DFT results

[DFT (PBEsol)] SiSn [P3m1]: calculated band gap = 0.34 eV
[PBE+D3(BJ)] ordered MoSe1.5Te0.5 [P3m1], biaxial ε_∥ = -1.5%, (0001) plane: calculated smallest direct gap = 1.185 eV; vs measured: MoSe1.5Te0.5 (alloy, P63/mmc): optical gap 1.42 eV (1 layer, photoluminescence peak)
[DFT (PBEsol)] YAlO3 [R32], +1.2% [1-100] uniaxial strain: mean transverse strain = -0.413 %
[DFT (PBE)] Ge2InNbO6 [Amm2]: calculated smallest direct gap = 2.803 eV
[PET-OMAD-S (machine-learned potential)] ordered Hf0.6Zr0.4N [Immm], (100) in-plane biaxial strain of +2%, no out-of-plane cell relaxation: energy relative to the unstrained cell = 16.30 meV/atom, mean in-plane stress, positive in tension = 10.76 GPa
[DFT (PBEsol)] BaSrAl8 [Cmmm] (remark: without LO-TO splitting): top optical phonon = 372 cm-1
[vdW-DF] Na [Im-3m]: volume = 37.3 Å³/atom; vs measured: volume 39.49 Å³/atom (293 K, diffraction)
[Stillinger-Weber (force field)] Hg8SSe4Te3 [P3m1]: bulk modulus = 48 GPa
[DFT (PBEsol)] Zn2In2O5 [P6_3/mmc], biaxial ε_∥ = +3%, (0001) plane: lattice constant a = 3.538 Å, lattice constant c = 22.19 Å, density = 6.078 g/cm³, mean distance to the nearest neighbour = 2.039 Å, shortest distance from O to its first shell of neighbours = 1.953 Å, longest distance from O to its first shell of neighbours = 2.149 Å; vs measured: unstrained Zn2In2O5 ((1,2)-type, P63/mmc): a = 3.376, c = 23.15 Å
[DFT (PBE)] In2GaAlN4 [P3m1]: volume = 13.6 Å³/atom
[DFT (PBEsol)] Ba2HfZrO6 [P4/mmm], under an applied pressure of 1.5 GPa (remark: without LO-TO splitting): top optical phonon = 745 cm-1
[PET-MAD-S 1.6 (machine-learned potential)] Ru4IrCu3Al6 [Amm2], biaxial ε_∥ = +1%, (001) plane: energy relative to the unstrained cell = 2.839 meV/atom, mean in-plane stress, positive in tension = 3.440 GPa
[PET-OMAD-S (machine-learned potential)] In7GaP4As4 [Pmm2]: volume = 26.1 Å³/atom
[DFT (PBE)] β-Si3N4: lattice constant a = 7.665 Å, lattice constant c = 2.927 Å, density = 3.128 g/cm³, mean distance to the nearest neighbour = 1.745 Å, shortest distance from Si to its first shell of neighbours = 1.743 Å, longest distance from Si to its first shell of neighbours = 1.749 Å; vs measured: a = 7.606, c = 2.909 Å (β), density 3.187 g/cm³ (β, theoretical density from lattice)
[DFT (PBEsol)] ordered Mg0.5Zn0.5 [Pm-3m], under an applied pressure of 7.5 GPa: volume = 15.5 Å³/atom
[PET-OMAD-S (machine-learned potential)] ScSnInC2 [P-4m2]: lowest optical phonon at the zone centre (negative if imaginary) = -42.96 cm⁻¹
[PET-MAD-S 1.6+D3(BJ) (machine-learned potential)] Hf3Si3N8 [R3]: lowest optical phonon at the zone centre (negative if imaginary) = 77.65 cm⁻¹
[DFT (PBE)] Mn3Ge [Pm-3m]: energy of formation = -0.04 eV/atom
[DFT (PBEsol)] Mn2CoPd [P4/mmm] (remark: without LO-TO splitting): top optical phonon = 289 cm-1
[DFT (LDA)] ordered Sn0.5Ge0.5N [Ima2]: hole mass (harmonic mean over directions) = 0.622 m_e
[WC] MnP-type FeAs [Pnma], biaxial ε_∥ = -2.4%, (010) plane (remark: doubtful): density of states within about 0.2 eV of the Fermi level = 0.448 states/eV per atom
[DFT (PBEsol)] ordered ZnTe0.75S0.25 [Cm]: lattice constant a = 15.45 Å, lattice constant b = 4.167 Å, lattice constant c = 7.194 Å, density = 5.476 g/cm³, mean distance to the nearest neighbour = 2.479 Å, β of the conventional cell = 117.7 °
[DFT (LDA)] TiO2(B) [C2/m], +3.6% uniaxial strain along [010]: volume = 11.7 Å³/atom; vs measured: unstrained TiO2 (P42/mnm): volume 10.41 Å³/atom (diffraction)
[GW (G₀W₀@PBE)] wurtzite AlN [P63mc]: calculated band gap = 5.79 eV; vs measured: band gap 6.2 eV (2H, direct)